Calculated properties

Task: estimate the DFT-r2SCAN result for ordered Rb₀.₅K₁.₅ZnAsH [Pm, monoclinic].
Answer: static relative permittivity 9.2

Task: estimate the DFT-HSE06 result for Fr₂Ga₂P₂O [C2/m, monoclinic] (constrained to the Fr₂Ga₂As₂O lattice).
Answer: lowest zone-centre optic mode frequency (negative when imaginary) 33.35 1/cm

Task: estimate the PBEsol+D3(BJ) result for infinite-layer SrCuO₂.
Answer: mean density of states in a window of roughly ±0.2 eV centred on EF 0.179 states/eV per atom and ⟨vF⟩ 6.698 10⁵ m/s

Q: What does r2SCAN0 give for h-MgO [P63/mmc] (at 8 GPa)?
A: The calculated minimum vertical band gap is 6.497 eV.
When MgO (magnesia, Fm-3m) at ambient pressure is measured, the band gap is 7.8 eV.

Q: What does r2SCAN+rVV10 give for molybdenum ditelluride [P6₃mc, hexagonal] (remark: doubtful: the k-mesh, or the interpolation on it, may be too coarse)?
A: The κph ∥ c at room temperature is 0.981 W m⁻¹ K⁻¹.
Measurements on MoTe2 (P63/mmc) find a thermal conductivity of 2.5 W/(m K) (single crystal, along c, 300 K, TDTR).

Task: estimate the DFT-r2SCAN result for Nb2VS3 [R32].
Answer: mean density of states in a window of roughly ±0.4 eV centred on EF 0.675 states/eV per atom and energy of mixing ΔE_mix (reference states: NbS and VS, both in space group P6̄m2) 19.50 meV atom⁻¹

Q: What does PET-OMAD-S (machine-learned potential) give for ordered Cs₂S₀.₅Se₀.₅ [R3̄m, rhombohedral] (remark: without LO-TO splitting)?
A: The maximum zone-center phonon frequency (no LO-TO splitting) is 141 1/cm.

Q: What does rVV10 give for chalcopyrite CuBSe2 [I-42d] (+1.5% biaxial strain in the (001) plane)?
A: The ΔE vs. the undeformed cell is 2.863 meV atom⁻¹ and the average in-plane normal stress (+ tensile, − compressive) is 1.709 GPa.